Calculated properties

Compound; Symmetry; Case; Theory; Remark; Result; experiment
CeCoB4; I4/mmm; -; DFT (r2SCAN); -; magnetization M 0.1 μB/atom; -
Na2BeO2 (sodium beryllate); Fmmm, no. 69; -; the RPA on the volume (on PBEsol's orbitals); -; V_0 (RPA) 10.78 Å^3/atom; Na2BeO2 (P21): volume = 11.89 Å³/atom (diffraction)
Ca3Sc; P-3, no. 147; -; DFT (r2SCAN); -; mean atomic volume 38 Å^3/atom; -
MoCr2Al8; C2/m, no. 12; -; DFT (r2SCAN); -; "calculated density 4.27 g cm⁻³; ΔE vs. competing phases 50 meV/atom; crystal binding energy relative to isolated atoms 3.97 eV/atom; DOS at E_F 0.36 per eV per atom"; -
YZnGaO4; P21/c; -; DFT (r2SCAN); -; mean atomic volume 12 Å^3/atom; -
PbOs2O6; P4/mmm, no. 123; -; hybrid DFT (HSE06); -; E_form -0.9 eV/atom; -
Zr2GeO2; I4/mmm, no. 139; -; DFT (r2SCAN); the magnetic order is undecided; magnetization M 0.1 μB/atom; -
BeCN2; Pc, no. 7; (101) face; DFT (r2SCAN); -; E_surf 1.0 J/m^2; -
B1 calcium monotelluride; -; -; DFT (r2SCAN); -; magnetization M 0.0 μB/atom; -
Li2CdGe; P-3m1, no. 164; -; DFT (r2SCAN); -; E_form -0.3 eV/atom; -
GaTi3O6; Pmma; -; r²SCAN+U; -; mean atomic volume 12 Å^3/atom; -
MgMo2B2; Cmmm, no. 65; -; DFT (r2SCAN); -; bulk elastic modulus 178 GPa; -
CaPb2SnPo2Te2; Pmmm, no. 47; (001) face; r²SCAN+rVV10; -; E_surf 0.4 J/m^2; -
In4C4PH12ClF12; F-43m, no. 216; -; DFT (r2SCAN); -; magnetization M 0.0 μB/atom; -
AgGeSiTe4; P2/c, no. 13; -; r²SCAN+rVV10; -; E_form -0.1 eV/atom; -
W2Si2O7; C2/m, no. 12; -; r²SCAN+U; -; bulk elastic modulus 183 GPa; -
rutile hafnium dioxide; -; nonmagnetic calculation; r²SCAN+rVV10; -; E_form -3.8 eV/atom; HfO2 (monoclinic, P21/c): formation enthalpy = -1144.7 kJ/mol (298 K)
Ca3Co3Fe2O12; Ia-3d, no. 230; -; r²SCAN+U; -; "shear modulus of elasticity 66 GPa; Young's modulus 170 GPa"; -
MnO (manganous oxide); Pca21, no. 29; -; r²SCAN+U; -; "largest atomic magnetic moment 4.02 μB; magnetization 0.00 T; energy by which FM order is favored over the best competing order -133 meV per magnetic atom"; MnO (rock-salt, Fm-3m): ordered moment = 4.7 μB (for Mn)
Ag2InGe; F-43m; -; DFT (r2SCAN); -; mean atomic volume 20 Å^3/atom; -
GeV2S7; P-1, no. 2; -; r²SCAN+rVV10; -; "largest atomic magnetic moment 1.04 μB; magnetization 0.00 T; energy by which FM order is favored over the best competing order -10 meV per magnetic atom"; -
FeBr2 (iron dibromide); Pbcn, no. 60; -; r²SCAN+U+rVV10; -; E_form -0.8 eV/atom; FeBr2 (P-3m1): formation enthalpy = -57.15 kcal/mol (298 K)
Hf2TaC2N; P-3m1, no. 164; (01-12) face; DFT (r2SCAN); -; E_surf 1.8 J/m^2; -
Sr9La6Al6Re2Tc2O35; C2/m, no. 12; -; DFT (r2SCAN); -; "largest atomic magnetic moment 1.39 μB; magnetization 0.00 T"; -
AuInGa2O6; Cm, no. 8; -; DFT (r2SCAN); -; magnetization M 0.0 μB/atom; -
MnCo3Ga4; P4/mmm; (110) surface; DFT (r2SCAN); -; vacuum work function 4.7 eV; -
CrTeI; Pmmn, no. 59; -; r²SCAN+rVV10 fit to orders; -; "magnon bandwidth from energy mapping 98 meV; Weiss constant from a fit to ordered spin states 410 K; mean-field Curie temperature from energy mapping 410 K; spin stiffness D (fit to magnetic orderings) 132 meV Å²"; -
LaAuSe; Pnma; -; r²SCAN+rVV10; -; magnetization M 0.0 μB/atom; -
InSe (indium(II) selenide); I41/a, no. 88; (101) face; r²SCAN+rVV10; -; E_surf 0.2 J/m^2; -
PdGaAlO5; Pnnm, no. 58; -; DFT (r2SCAN); -; magnetization M 0.0 μB/atom; -
Sr6ZrTi3Tc2O18; P21/c, no. 14; -; r²SCAN+U; -; "largest atomic magnetic moment 1.56 μB; magnetization 0.00 T; energy by which FM order is favored over the best competing order -62 meV per magnetic atom"; -
MgBe7S8; C2, no. 5; -; DFT (r2SCAN); -; bulk elastic modulus 91 GPa; -